Calculated properties

Experiment gives GaS (3-layer polytype, R-3m) a band gap of 2.55 eV (film, room-temperature photoluminescence). When rhombohedral gallium(II) sulfide (space group R3̄m) is calculated with revPBE0, the calculated smallest direct gap is 3.366 eV.
We ran mBJ on B7N5P2 (space group I-4m2) (at 20 GPa) and found that its calculated smallest direct gap is 1.786 eV.
We ran DFT-r2SCAN on LaAuCdSb2 (space group P3m1) and found that its density is 7.678 g/cm³, its mean distance to the nearest neighbour is 2.880 Å, its lattice constant a is 4.685 Å, its lattice constant c is 7.873 Å and its mean distance from the Cd site to its 4 nearest neighbours is 2.878 Å.
When BeZnI2Br2 (space group C2) is calculated with HSE06+D3, the calculated band gap is 4.8 eV.
In the lab, unstrained Ti3Pd5 (tetragonal tP8, P4/mmm) shows a = 3.263, c = 11.436 Å. We ran DFT-r2SCAN on tetragonal Ti₃Pd₅ (space group P4/mmm) (+1.5% biaxial strain in the (001) plane) and found that its lattice constant a is 3.325 Å, its lattice constant c is 11.29 Å, its density is 8.989 g/cm³, its mean distance to the nearest neighbour is 2.679 Å, its shortest distance from Pd to its first shell of neighbours is 2.634 Å and its longest distance from Pd to its first shell of neighbours is 3.325 Å.
In experiments on YGe (Cmcm), a = 4.262, b = 10.694, c = 3.941 Å (powder, diffraction, on the paper's own axes). We ran DFT-r2SCAN on CrB-type YGe (space group Cmcm) and found that its lattice constant a is 4.280 Å, its lattice constant b is 10.73 Å, its lattice constant c is 3.958 Å, its density is 5.900 g/cm³, its mean distance to the nearest neighbour is 2.829 Å and its shortest distance from Ge to its first shell of neighbours is 2.687 Å.
We ran DFT-r2SCAN on tetragonal SrCo₂In₂ (space group I4/mmm) (on the lattice of SrIr2In2) and found that its calculated band gap is 0.0 eV.
When tetragonal Ba₂VO₄ (space group I4/mmm) (+3% biaxial strain in the (100) plane) is calculated with DFT-r2SCAN, the net moment is 0.1 μB per atom.
When hexagonal ordered Si₀.₅Sn₀.₅ (space group P6₃mc) (at 1 GPa) is calculated with DFT-PBEsol, the volume is 26 Å³ per atom.
We ran DFT-PBEsol on Hf4PbGe (space group I422) and found that its density of states within about 0.2 eV of the Fermi level is 0.408 states/eV per atom, its shear modulus (Hill average) is 75.27 GPa, its Young's modulus (Hill average) is 188.8 GPa, its elastic constant C11 is 213.6 GPa, its elastic constant C12 is 86.42 GPa and its elastic constant C13 is 79.29 GPa.
We ran DFT-PBEsol on SnTaNbO6 (space group Cm) (+0.5% biaxial strain in the (001) plane) and found that its lowest optical phonon at the zone centre (negative if imaginary) is -70.97 cm⁻¹.
We ran DFT-PBEsol on monoclinic BaTaNbO₆ (space group Cm) and found that its volume is 15 Å³ per atom.
When rhombohedral Mg₂SCl₂ (space group R3̄m) is calculated with rev-vdW-DF2, the volume is 20 Å³ per atom.
When orthorhombic Y₂Fe₂Ga (space group Immm) is calculated with SevenNet-0 (machine-learned potential) (remark: doubtful: it relaxed to a cell whose proportions differ from the given one's by over 8%), the shear modulus (Hill average) is 23.07 GPa, the Young's modulus (Hill average) is 63.19 GPa, the Poisson's ratio (Hill average) is 0.370, the longitudinal speed of sound in a polycrystal is 4.169 km/s, the transverse speed of sound in a polycrystal is 1.895 km/s and the elastic Debye temperature is 240.2 K.
When tetragonal TaGa₂Al₃ (space group P4̄m2) is calculated with DFT-PBEsol, the density of states within about 0.4 eV of the Fermi level is 0.410 states/eV per atom.
We ran HSE06+BSE on orthorhombic TiGeSi₂O₈ (space group Immm) (-0.8% biaxial strain in the (001) plane) and found that its binding energy of the lowest direct exciton is 0.627 eV and its refractive index at 589 nm with excitons is 2.084.
When rhombohedral KLi₃AgNBr₂ (space group R3m) is calculated with PET-OMat-S (machine-learned potential) (remark: doubtful: the cell and its end members may not have kept one structure), the energy of mixing from KLi4NBr2 and KAg4NBr2 in the R-3m structure is -50.82 meV/atom.
When tetragonal In₂NiCu (space group P4/mmm) is calculated with DFT-PBEsol (remark: without LO-TO splitting), the top optical phonon is 172 cm⁻¹.
When YInO3 (hexagonal, P63cm) at ambient pressure is measured, the static permittivity is 10 (298 K, impedance analysis). We ran DFT-r2SCAN on orthorhombic perovskite yttrium indium oxide (at 4.5 GPa) and found that its static permittivity is 33.
When tetragonal InGa₂AlAs₄ (space group P4̄2m) is calculated with DFT-PBEsol, the volume is 24 Å³ per atom.
When orthorhombic nickel monoboride (space group Pnma) is calculated with RPA@r2SCAN, the energy relative to the Cmcm structure is 6.18 meV/atom.
When tetragonal YSc₂Pd₃ (space group P4/mmm) is calculated with DFT (LDA), the density of states within about 0.2 eV of the Fermi level is 0.664 states/eV per atom.
When rhombohedral La₂PdTe (space group R3̄m) is calculated with HSE03, the calculated band gap is 0.0 eV.
We ran r2SCAN+rVV10 on trigonal Sn₃S₂Se₄ (space group P3m1) and found that its lowest optical phonon at the zone centre (negative if imaginary) is 19.68 cm⁻¹.